Calculated properties

Mg3CdO4 in Cmmm, at 15 GPa
functional: DD-r2SCANH
calculated lowest direct band-gap energy E<sub>dir</sub>: 6.172 eV

Ba4SSe3 in P4/mmm
functional: HSE06
calculated lowest direct band-gap energy E<sub>dir</sub>: 2.863 eV

NaCaLuH6 in P-6
functional: r2SCAN+SOC
calculated lowest direct band-gap energy E<sub>dir</sub>: 4.074 eV

chalcopyrite copper indium sulfide, -3% biaxial strain in the (100) plane, other dimensions held
functional: B3LYP
calculated lowest direct band-gap energy E<sub>dir</sub>: 1.561 eV
strain-induced change in total energy: 17.82 meV/atom
average in-plane stress (tensile positive): -4.505 GPa
observed: unstrained CuInS2 (I-42d): band gap 1.5 eV (optical absorption and thermoreflectance)

AgCd2InS4 in I-42m
functional: DD-r2SCANH
calculated lowest direct band-gap energy E<sub>dir</sub>: 2.125 eV

Cs<sub>2</sub>Na<sub>2</sub>Mg<sub>4</sub>SbAs<sub>3</sub> in I4mm, -3.6% biaxial strain in the (001) plane
functional: B1WC
calculated lowest direct band-gap energy E<sub>dir</sub>: 1.577 eV

scandium thallium indium chloride ScTl<sub>2</sub>InCl<sub>6</sub> in R3, +3% uniaxial strain along [1-100], other dimensions held
functional: LC-ωPBE
calculated lowest direct band-gap energy E<sub>dir</sub>: 8.741 eV

Na6OTe2 in Fm-3m
functional: DD-r2SCANH
calculated lowest direct band-gap energy E<sub>dir</sub>: 2.413 eV